Computed values

Within DFT-HSE06, DyNbO4 [C2/c] (remark: 4f levels left out) is found to have a calculated direct gap E<sub>g</sub>^dir of 5.43 eV and a calculated E<sub>gap</sub> with SO coupling of 5.27 eV. In experiments on it, the optical gap is 4.93 eV (from a fit with excitons, not a Tauc plot, at room temperature, by diffuse reflectance, on a powder) and the band gap is 4.9 eV (monoclinic fergusonite, powder, 300 K, diffuse reflectance).

triclinic ScMoO<sub>4</sub> [P-1, no. 2] (spin polarization neglected) was studied in DFT-HSE06, where its calculated direct gap E<sub>g</sub>^dir equals 2.02 eV and its mass density equals 4.98 g/cm³.

Within DFT-HSE06, Mg2NbN3 [C2/c] is found to have a calculated direct gap E<sub>g</sub>^dir of 2.52 eV.

Within DFT-HSE06, YCu2ScTe4 [I-4] is found to have a calculated direct gap E<sub>g</sub>^dir of 2.10 eV and a calculated E<sub>gap</sub> with SO coupling of 1.82 eV.

cuspidine-type Gd<sub>4</sub>Ga<sub>2</sub>O<sub>9</sub> was studied in DFT-HSE06, where its calculated direct gap E<sub>g</sub>^dir equals 5.23 eV.

rhombohedral Ag<sub>3</sub>NSeO<sub>3</sub> [R3c, no. 161] was studied in DFT-HSE06, where its calculated direct gap E<sub>g</sub>^dir equals 1.97 eV and its calculated E<sub>gap</sub> with SO coupling equals 1.80 eV.

monoclinic GdRuO<sub>4</sub> [C2/c, no. 15] was studied in DFT-HSE06, where its calculated direct gap E<sub>g</sub>^dir equals 2.27 eV and its calculated E<sub>gap</sub> with SO coupling equals 2.18 eV.

Within DFT-HSE06, MgSnAsP [I212121] is found to have a calculated direct gap E<sub>g</sub>^dir of 1.67 eV and a calculated E<sub>gap</sub> with SO coupling of 1.62 eV.